Calculations on purple plague (AuAl2) in Fm-3m, no. 225 ((001) in-plane biaxial strain of +1%) with PBEsol yield a DOS within ~0.2 eV of EF of 0.304 states/eV per atom, an average Fermi velocity of 10.75 10⁵ m/s, a Drude plasma energy ħω_p averaged over directions of 7.611 eV, an ab-plane unscreened plasma frequency of 7.685 eV, a Drude plasma energy ħω_p along the c axis of 7.460 eV and a direction-averaged ρλ of 10.12 10⁻¹⁶ Ω m².
With PET-OMAD-S (machine-learned potential), we obtain for otavite (CdCO3) a cell volume per atom of 11.4 Å³/atom. In experiments on CdCO3 (R-3c), the volume is 11.39 Å³/atom (diffraction).
Calculations on rock-salt HfC in Fm-3m with r2SCAN yield a DOS within ~0.2 eV of EF of 0.120 states/eV per atom.
With PBEsol, we obtain for hexagonal LiO in P63/mmc (+3% biaxial strain in the (11-20) plane) a cell volume per atom of 8.4 Å³/atom. Experiment gives unstrained LiO (P63/mmc) a volume of 8.37 Å³/atom (diffraction).
With PET-OMat-S (machine-learned potential), we obtain for LiBeAs in P4/nmm, no. 129 a cell volume per atom of 14.5 Å³/atom. In experiments on it, the volume is 14.57 Å³/atom (diffraction).
With PBEsol, we obtain for BGaAl2N4 in I-4 (remark: without LO-TO splitting) a maximum zone-center phonon frequency (no LO-TO splitting) of 787 1/cm.
Calculations on vacancy-ordered double perovskite Cs2TeI6 (at p = 2 GPa) with r2SCAN yield a lowest zone-centre optic mode frequency (negative when imaginary) of 18.70 1/cm.
Calculations on cristobalite-like BPO4 ((100) in-plane biaxial strain of +1%) with MACE-MPA-0+D3(BJ) (machine-learned potential) yield a cell volume per atom of 10.8 Å³/atom. In experiments on unstrained BPO4 (I-4), the volume is 10.38 Å³/atom (diffraction).